Crystal; Symmetry; Theory; Remark; Result; experimental value
BaAgAuF₆; C2; r2SCAN; -; "electronic dielectric constant 4.11; ionic permittivity 5.06; index of refraction (n) 2.03; birefringence δ 0.791; optical reflectivity at photon energies below Eg 0.115; clamped-ion polarisability 18.9 Å³ per formula unit"; -
La3MnO6; Cmc21; r2SCAN+U and HSE06; -; "electronic dielectric constant 4.14; ionic permittivity 19.0; index of refraction (n) 2.03; birefringence δ 0.051; optical reflectivity at photon energies below Eg 0.116; clamped-ion polarisability 19.5 Å³ per formula unit"; -
AgCuS; Cmcm; HSE06; -; "electronic dielectric constant 7.61; index of refraction (n) 2.76; birefringence δ 0.156; optical reflectivity at photon energies below Eg 0.219; clamped-ion polarisability 9.03 Å³ per formula unit"; -
CsCoCl₃·2H₂O; Pcca; r2SCAN+U and HSE06; -; "electronic dielectric constant 2.69; ionic permittivity 3.66; index of refraction (n) 1.64; birefringence δ 0.090; optical reflectivity at photon energies below Eg 0.059; clamped-ion polarisability 15.7 Å³ per formula unit"; -
Na₂Ho₂B₂TeO₁₀; P2₁/c; r2SCAN; -; "electronic dielectric constant 3.18; ionic permittivity 6.35; index of refraction (n) 1.78; birefringence δ 0.027; optical reflectivity at photon energies below Eg 0.079; clamped-ion polarisability 20.4 Å³ per formula unit"; -
CaFe2O4-type BaLa₂O₄; -; HSE06; -; "electronic dielectric constant 3.97; index of refraction (n) 1.99; birefringence δ 0.038; optical reflectivity at photon energies below Eg 0.110; clamped-ion polarisability 14.9 Å³ per formula unit"; -
Ba₃LaBiS₆; R-3c; HSE06; -; "electronic dielectric constant 5.74; index of refraction (n) 2.40; birefringence δ 0.179; optical reflectivity at photon energies below Eg 0.169; clamped-ion polarisability 46.1 Å³ per formula unit"; -
SnOF₂; Pca2₁; r2SCAN and r2SCAN+rVV10; -; "electronic dielectric constant 2.95; ionic permittivity 8.41; index of refraction (n) 1.72; birefringence δ 0.134; optical reflectivity at photon energies below Eg 0.070; clamped-ion polarisability 4.71 Å³ per formula unit"; -
Ba₂AgSbO₆; I4/m; r2SCAN; -; "electronic dielectric constant 7.41; ionic permittivity 12.0; index of refraction (n) 2.72; birefringence δ 0.637; optical reflectivity at photon energies below Eg 0.214; clamped-ion polarisability 23.7 Å³ per formula unit"; -
Zr2MoO6; P-1; r2SCAN+U and HSE06; -; "electronic dielectric constant 5.64; ionic permittivity 16.7; index of refraction (n) 2.38; birefringence δ 0.355; optical reflectivity at photon energies below Eg 0.166; clamped-ion polarisability 14.8 Å³ per formula unit"; -
Ca3Se2S; Immm; HSE06; -; "electronic dielectric constant 4.82; index of refraction (n) 2.20; birefringence δ 0.002; optical reflectivity at photon energies below Eg 0.140; clamped-ion polarisability 19.9 Å³ per formula unit"; -
Ba₄AgF₁₀; R-3m; HSE06; -; "electronic dielectric constant 2.42; index of refraction (n) 1.56; birefringence δ 0.000; optical reflectivity at photon energies below Eg 0.047; clamped-ion polarisability 21.2 Å³ per formula unit"; -
La₃ONSe₂; C2/m; r2SCAN; -; "electronic dielectric constant 6.08; ionic permittivity 13.5; index of refraction (n) 2.47; birefringence δ 0.070; optical reflectivity at photon energies below Eg 0.179; clamped-ion polarisability 25.5 Å³ per formula unit"; -
SiOF₂; Pnna; HSE06; -; "electronic dielectric constant 1.74; index of refraction (n) 1.32; birefringence δ 0.040; optical reflectivity at photon energies below Eg 0.019; clamped-ion polarisability 3.05 Å³ per formula unit"; -
Ba₃Ir₂O₉; R-3c; r2SCAN and HSE06; -; "electronic dielectric constant 4.90; ionic permittivity 11.9; index of refraction (n) 2.21; birefringence δ 0.154; optical reflectivity at photon energies below Eg 0.143; clamped-ion polarisability 27.6 Å³ per formula unit"; -
Rb2KYF6; P21/c; HSE06; -; "electronic dielectric constant 1.95; index of refraction (n) 1.40; birefringence δ 0.004; optical reflectivity at photon energies below Eg 0.027; clamped-ion polarisability 11.3 Å³ per formula unit"; -
TiAuIn; F-43m; HSE06; -; "electronic dielectric constant 22.6; index of refraction (n) 4.76; birefringence δ 0.000; optical reflectivity at photon energies below Eg 0.426; clamped-ion polarisability 13.0 Å³ per formula unit"; -
CrP₃O₉; C2/c; r2SCAN+U and HSE06; has imaginary modes; "electronic dielectric constant 2.73; index of refraction (n) 1.65; birefringence δ 0.020; optical reflectivity at photon energies below Eg 0.060; clamped-ion polarisability 13.9 Å³ per formula unit; highest longitudinal-optic (LO) polar mode frequency 1344 cm⁻¹"; -
Fe(H2PO2)3; R-3; r2SCAN+rVV10 and HSE06; -; "electronic dielectric constant 3.03; ionic permittivity 2.97; index of refraction (n) 1.74; birefringence δ 0.103; optical reflectivity at photon energies below Eg 0.073; clamped-ion polarisability 15.7 Å³ per formula unit"; -
Rb₅Fe₃O₆; I-42d; HSE06; -; "electronic dielectric constant 3.27; index of refraction (n) 1.81; birefringence δ 0.015; optical reflectivity at photon energies below Eg 0.083; clamped-ion polarisability 28.6 Å³ per formula unit"; -
CaTaAsO₆; P-31c; HSE06; -; "electronic dielectric constant 3.57; index of refraction (n) 1.89; birefringence δ 0.269; optical reflectivity at photon energies below Eg 0.095; clamped-ion polarisability 12.3 Å³ per formula unit"; -
MgRh₂Se₄; Fd-3m; HSE06; -; "electronic dielectric constant 10.5; index of refraction (n) 3.24; birefringence δ 0.000; optical reflectivity at photon energies below Eg 0.279; clamped-ion polarisability 27.1 Å³ per formula unit"; -
monoclinic double perovskite Sr₂SmNbO₆; -; r2SCAN; -; "electronic dielectric constant 4.29; ionic permittivity 30.2; index of refraction (n) 2.07; birefringence δ 0.014; optical reflectivity at photon energies below Eg 0.122; clamped-ion polarisability 18.1 Å³ per formula unit"; -
BaTbAgTe₃; Cmcm; r2SCAN and r2SCAN+rVV10; -; "electronic dielectric constant 7.98; ionic permittivity 7.97; index of refraction (n) 2.82; birefringence δ 0.168; optical reflectivity at photon energies below Eg 0.228; clamped-ion polarisability 32.1 Å³ per formula unit"; -
Ba₃P₂S₈; P-3m1; r2SCAN and r2SCAN+rVV10; has imaginary modes; "electronic dielectric constant 4.83; index of refraction (n) 2.20; birefringence δ 0.023; optical reflectivity at photon energies below Eg 0.140; clamped-ion polarisability 44.1 Å³ per formula unit; highest longitudinal-optic (LO) polar mode frequency 634 cm⁻¹"; -
Y₂CoPdO₆; P2₁/c; HSE06; -; "electronic dielectric constant 6.27; index of refraction (n) 2.50; birefringence δ 0.079; optical reflectivity at photon energies below Eg 0.184; clamped-ion polarisability 17.4 Å³ per formula unit"; -
Rb₂PtCl₆; Fm-3m; HSE06; -; "electronic dielectric constant 3.17; index of refraction (n) 1.78; birefringence δ 0.000; optical reflectivity at photon energies below Eg 0.079; clamped-ion polarisability 23.8 Å³ per formula unit"; refractive index 1.817 (powder, at 589 nm, grain immersion in white light)
ABW-type LiZnPO₄·H₂O; -; r2SCAN; -; "electronic dielectric constant 2.46; ionic permittivity 2.91; index of refraction (n) 1.57; birefringence δ 0.028; optical reflectivity at photon energies below Eg 0.049; clamped-ion polarisability 8.33 Å³ per formula unit"; -
Bi₂GeO₅; Pnma; r2SCAN; -; "electronic dielectric constant 4.77; ionic permittivity 34.2; index of refraction (n) 2.18; birefringence δ 0.193; optical reflectivity at photon energies below Eg 0.138; clamped-ion polarisability 16.0 Å³ per formula unit"; -
Cs₂NaC₆N₉; P6₃/m; HSE06; -; "electronic dielectric constant 2.49; index of refraction (n) 1.58; birefringence δ 0.326; optical reflectivity at photon energies below Eg 0.050; clamped-ion polarisability 24.8 Å³ per formula unit"; -
CsSeCN; Pnma; r2SCAN and r2SCAN+rVV10; -; "electronic dielectric constant 2.95; ionic permittivity 2.17; index of refraction (n) 1.72; birefringence δ 0.165; optical reflectivity at photon energies below Eg 0.070; clamped-ion polarisability 10.2 Å³ per formula unit"; -
Bi4Ti3O12; Aea2; HSE06; -; "electronic dielectric constant 5.75; index of refraction (n) 2.40; birefringence δ 0.076; optical reflectivity at photon energies below Eg 0.169; clamped-ion polarisability 35.9 Å³ per formula unit"; Bi4Ti3O12 (phase not stated): refractive index 2.59 (single crystal)